DFT results

## orthorhombic Ti3Ir2CuGaAl2 (space group Amm2)
PET-MAD-S 1.6 (machine-learned potential) results
volume: 14.9 Å³/atom

## triclinic intermetallic Fe4Pt3Pd (space group P-1)
DFT (PBEsol) results
volume: 13.4 Å³/atom

## Mg4MnPd5 (space group P4/mmm)
r2SCAN+rVV10 results
remark: not the ground state
volume: 15.4 Å³/atom

## monoclinic intermetallic Ta4W3Mo4 (space group C2/m)
MACE-MPA-0 (machine-learned potential) results
volume: 16.6 Å³/atom

## Pt3AuPd2Cu6 (space group I4mm)
PET-OMat-S (machine-learned potential) results
volume: 13.9 Å³/atom

## orthorhombic intermetallic BaPtSn3 (space group Fmm2)
SevenNet-l3i5 (machine-learned potential) results
volume: 27.9 Å³/atom

## Ti3Cu2Al4 (space group C2/m)
DFT (PBEsol) results
volume: 14.8 Å³/atom

## tetragonal Zn2GaPN4 (space group I-4)
r2SCAN meta-GGA results
volume: 10.6 Å³/atom

## orthorhombic zirconium aluminum carbide Zr3AlC (space group Cmcm)
PET-OMat-S (machine-learned potential) results
volume: 18.1 Å³/atom

## NbWGe2Si2 (space group C2/m)
SevenNet-l3i5 (machine-learned potential) results
volume: 15.0 Å³/atom

## gamma-Mg2GeO4
r2SCAN meta-GGA results
volume: 10.0 Å³/atom
expt.: volume = 10.01 Å³/atom (diffraction)

## orthorhombic nickel palladium copper silicide Ni3PdCu8Si4 (space group Immm)
PET-OMat-S (machine-learned potential) results
volume: 11.9 Å³/atom

## tetragonal lanthanum iron cobalt boride LaFeCoB2 (space group I-4m2)
r2SCAN meta-GGA results
volume: 13.4 Å³/atom

## monoclinic yttrium zirconium carbide Y2ZrC3 (space group C2/m)
DFT (PBEsol) results
volume: 14.7 Å³/atom

## orthorhombic hafnium tin oxide HfSnO4 (space group Pnc2)
DFT (PBEsol) results
volume: 12.0 Å³/atom

## monoclinic lanthanum nickel silicide La3Ni4Si2 (space group C2/m)
SevenNet-0 (machine-learned potential) results
volume: 19.7 Å³/atom

## hexagonal YGaO3 (space group P63cm)
HSE06 hybrid DFT results
volume: 12.3 Å³/atom

## monoclinic intermetallic Nb2Rh5Pt5 (space group C2/m)
DFT (PBEsol) results
volume: 14.6 Å³/atom

## monoclinic lanthanum cobalt chloride La4CoCl5 (space group C2/m)
r2SCAN meta-GGA results
volume: 30.8 Å³/atom

## rhombohedral intermetallic CoNi2Al4 (space group R-3m)
r2SCAN meta-GGA results
volume: 12.8 Å³/atom

## monoclinic HfNbS2Te2 (space group Cm)
rVV10 results
volume: 25.5 Å³/atom

## orthorhombic intermetallic Re3Ru (space group Imm2)
r2SCAN meta-GGA results
volume: 14.4 Å³/atom

## orthorhombic intermetallic Zr2Sc4CoBi2 (space group Amm2)
r2SCAN meta-GGA results
volume: 22.2 Å³/atom

## tetragonal hafnium gold silicide Hf2AuSi2 (space group P4/mbm)
MACE-MPA-0 (machine-learned potential) results
volume: 17.1 Å³/atom

## tetragonal SrSeO4 (space group I4_1/a)
HSE06 hybrid DFT results
volume: 14.1 Å³/atom
expt.: SrSeO4 (P21/c): volume = 14.52 Å³/atom (diffraction)

## orthorhombic intermetallic TiNb5Co16Al2 (space group Fmmm)
SevenNet-0 (machine-learned potential) results
volume: 12.4 Å³/atom

## Mg6ZnHgSe6Te2 (space group Cm)
DFT (PBEsol) results
volume: 27.5 Å³/atom

## InSb5Te9 (space group Cm)
HSE06+D3 results
volume: 32.0 Å³/atom

## Fe (space group Fm-3m)
PET-OMat-S (machine-learned potential) results
volume: 10.3 Å³/atom
expt.: Fe (Im-3m): volume = 11.77 Å³/atom (300 K, diffraction)

## orthorhombic Li4OBrCl (space group Cmcm)
MACE-MPA-0 (machine-learned potential) results
volume: 14.7 Å³/atom

## cubic calcium rhodium boride Ca2Rh6B (space group Fm-3m)
PET-OMAD-S (machine-learned potential) results
volume: 14.6 Å³/atom

## orthorhombic Sc8SnGe3N2 (space group Amm2)
r2SCAN meta-GGA results
volume: 18.8 Å³/atom